1. orthorhombic gallium sulfide (GaS) (#58), (001) slab, 10.9 Å film: DFT-HSE06 E_vac − E_VBM 5.84 eV; vs experiment: GaS (P63/mmc): ionisation energy = 6.5 eV (ultraviolet photoemission in ultrahigh vacuum)
2. HfSiO4 (I41/amd), K substituting for Hf, 1 in 8: DFT-PBEsol (remark: doubtful) substitution energy 14.26 eV
3. trigonal chromium titanium tungsten nitride (Cr2TiW2N5) (#156), boron substituting for nitrogen (site 1 of 5), 1 in 20: SevenNet-l3i5 (machine-learned potential) substitution energy 0.69 eV
4. monoclinic tungsten molybdenum selenide (WMo4Se10) (#8), sulfur substituting for selenium (site 2 of 10), 1 in 20: r2SCAN+rVV10 calculated largest gap near EF 1.021 eV, calculated HOMO-LUMO energy gap ΔEHL 1.021 eV; vs experiment: undoped Mo0.8W0.2Se2 (alloy, P63/mmc): smallest direct gap = 1.55 eV (single crystal, 300 K, A exciton transition energy, exciton binding not added, piezoreflectance)
5. cubic BNbO4 (#216): DFT-HSE06 calculated lowest direct band-gap energy E_dir 6.462 eV
6. trigonal silver fulminate (AgNCO) (#148): DD-RSH-CAM calculated largest gap near EF 5.924 eV, calculated HOMO-LUMO energy gap ΔEHL 5.924 eV
7. Pt3Pd13 (Amm2), Au substituting for Pd (site 2 of 7), 1 in 26: DFT-r2SCAN substitution energy -0.06 eV
8. orthorhombic silver tin selenide (AgSn2Se3) (#71): DFT-PBEsol average volume per atom 23.6 A^3/atom
9. Bi4Si3O12 (I-43d), Sb substituting for Bi, 1 in 8: TM (remark: doubtful: it includes the strain energy of another functional's geometry) substitution energy 0.08 eV
10. TaW5Mo2 (I4/mmm), neutral Ta vacancy, 32-atom cell, from the pure elements: DFT-HSE06 (remark: doubtful: it includes the strain energy of another functional's geometry) formation energy E_f 5.27 eV
11. orthorhombic zinc arsenide (ZnAs2) (#33): PET-OMat-S+D3(BJ) (machine-learned potential) E_form -0.05 eV atom⁻¹; vs experiment: ZnAs2 (P21/c): formation enthalpy = -73.61 kJ/mol (emf of a molten-salt cell)
12. monoclinic ScAsS3 (#11): r2SCAN+D3(BJ) electron band mass 0.58 m0
13. Sc2RuIr (Fm-3m), (110) surface, 6.7 Å film: DFT (LDA) WF 4.58 eV
14. trigonal zirconium rhodium antimonide (Zr6RhSb2) (#157), indium substituting for antimony, 1 in 6: DFT-PBEsol density of states N(E) averaged over approximately EF ± 0.4 eV 0.898 states/eV per atom
15. orthorhombic Zr6HfC2N5 (#44), phosphorus substituting for nitrogen (site 4 of 5), 1 in 10: HSEsol density of states N(E) averaged over approximately EF ± 0.4 eV 0.235 states/eV per atom
16. InSbGeTe4 (R3m), neutral Sb vacancy, 28-atom cell: DFT (LDA) (remark: doubtful) net magnetic moment of the simulation cell (spin only) 0.002 μB, maximum atom-resolved spin moment 0.000 μB
17. rhombohedral CoNi intermetallic (#166), (0001) slab, 8.0 Å film: PBEsol+DMFT maximum dynamically screened moment of a d shell in the paramagnetic state 0.856 μB, maximum instantaneous local moment of a d shell 1.627 μB, mass enhancement factor 2.646
18. VAl4O7 (Cmcm), neutral V vacancy, 48-atom cell, from the pure elements: r2SCAN+D3(BJ) formation energy E_f 3.19 eV
19. triclinic Ga7P3As2Sb2 (#1), neutral antimony vacancy (site 2 of 2), 28-atom cell, from the pure elements: SevenNet-l3i5 (machine-learned potential) formation energy E_f 1.94 eV
20. AgAl (P4/mmm), (100) surface, 10.0 Å film: MACE-MPA-0 (machine-learned potential) specific surface energy 0.79 J/m²
21. bromellite (BeO), hydrogen substituting for oxygen, 1 in 36: HISS calculated largest gap near EF 6.241 eV, calculated HOMO-LUMO energy gap ΔEHL 2.741 eV, net magnetic moment of the simulation cell (spin only) 1 μB, maximum atom-resolved spin moment 0.074 μB; vs experiment: undoped BeO (wurtzite, P63mc): band gap = 10.6 eV
22. hexagonal iron nickel germanide (FeNiGe) (#189): AM05 density of states N(E) averaged over approximately EF ± 0.4 eV 0.916 states/eV per atom, spin polarisation in the vicinity of the Fermi level -66.99 %, maximum atom-resolved spin moment 2.236 μB
23. TlSe-type InGaTe2 (I4/mcm), Sb substituting for In, 1 in 8: LAK (remark: doubtful: it includes the strain energy of another functional's geometry) substitution energy 2.19 eV
24. monoclinic Pd4AuSn intermetallic (#12), (010) slab, 7.9 Å film: DFT-PBEsol calculated band gap 0.00 eV
25. MnNaSi2O6 clinopyroxene: optB88-vdW+U maximum atom-resolved spin moment 3.817 μB
26. trigonal zirconium titanium arsenide (Zr3TiAs4) (#156), neutral zirconium vacancy (site 2 of 3), 32-atom cell: DFT-HSE06 density of states N(E) averaged over approximately EF ± 0.4 eV 0.354 states/eV per atom
27. monoclinic Pt3Si, (010) slab, 3.9 Å film: DFT-PBEsol specific surface energy 2.01 J/m²
28. trigonal PdNi2Au3Sn6 intermetallic (#164), (10-10) slab, 3.6 Å film: DFT-PBEsol specific surface energy 0.89 J/m²
29. Mg4Pb4TeS3Se4 (P1): DFT-r2SCAN reciprocal of the direction-averaged inverse hole effective mass 0.367 m0, mixing enthalpy with respect to C2/m MgPbSSe and C2/m MgPbTeSe 10.40 meV per atom
30. rhombohedral Zr2V3Ir intermetallic (#166), molybdenum substituting for vanadium, 1 in 12: DFT-r2SCAN lattice constant a 5.184 Å, lattice parameter c 12.85 Å, mean dopant-site bond length (CN = 6) 2.618 Å, relative change in volume per atom 0.616 %
31. monoclinic Mg5Ga2 intermetallic (#15), (001) slab, 4.5 Å film: DFT (LDA) (remark: doubtful) density of states N(E) averaged over approximately EF ± 0.2 eV 0.455 states/eV per atom
32. tetragonal gadolinium platinum germanide (GdPt2Ge2) (#129): PET-OMat-S (machine-learned potential) (remark: without LO-TO splitting) highest Γ-point phonon frequency 246 1/cm